DFT results

Measurements on CuBS2 (I-42d) find a band gap of 3.61 eV (powder, UV-Vis diffuse reflectance). At the HSE06 level, CuBS2 (No. 115) shows a computed band gap of 1.70 eV.

According to r2SCAN+rVV10, Zr(CO3)2 (Pa-3) has a net moment of 0.00 μB/atom.

According to r2SCAN, MoB (No. 225) has a net moment of 0.00 μB/atom.

At the r2SCAN level, Mg2V3S5 (P-6m2) shows a volume of 16.6 Å³/atom.

At the HSE06+D3 level, PdTe7O15 (No. 1) shows a net moment of 0.00 μB/atom.

At the r2SCAN+rVV10 level, Hf4S5 (No. 31) shows a volume of 18.6 Å³/atom.

At the r2SCAN+rVV10 level, Au2Mn2Te (No. 12) shows a volume of 22.1 Å³/atom.

According to r2SCAN+rVV10, a (111)-oriented surface of Mg9Bi2Te6 (No. 199) has a surface energy of 0.40 J/m2.

According to r2SCAN+rVV10, Si2Sb2Te (P3m1) has a density of 5.09 g/cm³, an energy above competing phases of 87 meV/atom, a cohesive energy of 3.50 eV/atom and a states at Fermi level of 0.10 per eV per atom.

According to PBEsol, V2Hf3C2 (No. 139) has a volume of 14.3 Å³/atom.

As measured, Ca2SiO4 (β, P21/c) has a formation enthalpy of -543.7 kcal/mol (298 K). At the r2SCAN level, Ca2SiO4 (No. 33) shows an energy of formation of -3.31 eV/atom.

According to r2SCAN, W2B (No. 141) has a bulk modulus of 342 GPa.

At the HSE06 level, Cr4K4Te7Se (No. 160) shows an energy of formation of -0.77 eV/atom.

According to r2SCAN+U, VSn2MgO6 (No. 2) has a volume of 12.6 Å³/atom.

According to r2SCAN, In8C (Pmma) has a net moment of 0.00 μB/atom.

At the r2SCAN+rVV10 level, Sb2SiTe5 (No. 2) (non-spin-polarized) shows an energy of formation of -0.10 eV/atom.

Measurements on CoS (P63/mmc) find a volume of 12.66 Å³/atom (diffraction). According to r2SCAN, CoS (No. 186) has a volume of 17.9 Å³/atom.

At the HSE06 level, VTlF3 (No. 186) shows a computed band gap of 2.89 eV.

At the r2SCAN+rVV10 level, PdGaF7 (C2221) shows a volume of 11.2 Å³/atom.

At the r2SCAN level, a (210)-oriented surface of TlPd (No. 198) shows a work function of 4.07 eV.

According to r2SCAN+rVV10, Ag2Fe3HfAs4 (No. 6) has a net moment of 0.00 μB/atom.

At the r2SCAN level, TcSn2O6 (No. 60) shows a net moment of 0.00 μB/atom.

At the r2SCAN level, ErFe3N4 (P21) (remark: 4f moments left out) shows a net moment of 0.00 μB/atom.

According to HSE06, with r2SCAN's spin-orbit correction, In2CdP2Te (No. 44) (light: sun, lifetime: 1, gap: HSE06, bands: semilocal) has a computed band gap in the cell of 1.10 eV.

According to r2SCAN+U+rVV10, Mn7SF12 (No. 1) has a largest atomic moment of 4.25 μB, a magnetisation of 0.21 T and a lead of parallel spins over the best other order of -15 meV per magnetic atom.

According to r2SCAN+rVV10, Nb2MoO7 (P21/c) has a volume of 11.6 Å³/atom.

At the r2SCAN level, Sc2PdO4 (No. 14) shows a volume of 11.9 Å³/atom.

At the r2SCAN level, PdCoCrSrP3 (No. 62) shows a volume of 16.6 Å³/atom.

According to G0W0 with spin-orbit coupling, GeSiO4 (No. 13) has a computed band gap of 6.48 eV.

According to derived from r2SCAN and from diffusion Monte Carlo on cohesion (with LDA's fixed nodes), B4C (No. 8) has a cohesive energy per volume by diffusion Monte Carlo of 0.899 eV/Å³.

At the r2SCAN level, MgHf2Ta2C2 (P-3m1) shows a net moment of 0.00 μB/atom.

At the r2SCAN level, Be4Pd3Co2 (No. 139) shows a density of 8.20 g/cm³, an energy above competing phases of 26 meV/atom, a cohesive energy of 4.52 eV/atom and a states at Fermi level of 0.36 per eV per atom.